Computed values

| Compound | Space group | measured | Theory | Remark | Calculated energy gap [eV] |
|---|---|---|---|---|---|
| Fe2TiSi | Fm-3m | Fe2TiSi (full Heusler L2_1, Fm-3m): band gap 0.4 eV (film, 300 K, optical absorption) | r2SCAN | - | 0.80 |
| AgCuSiTe4Zn | I-4 | - | HSE06 | - | 1.64 |
| Ca2TmNbO6 | Imm2 | - | HSE06 | 4f levels left out | 4.59 |
| CrAsSe3 | C2/m | - | HSE06 | - | 0.55 |
| BaPdGa6 | P4/mmm | - | r2SCAN | - | 0.00 |
| AsGePZn | I212121 | - | HSE06 | - | 1.68 |
| orthorhombic N2SiZn | - | - | an optimally tuned hybrid with spin-orbit coupling | - | 5.44 |
| Ca2La2In2N | I41/amd | - | HSE06 | - | 0.00 |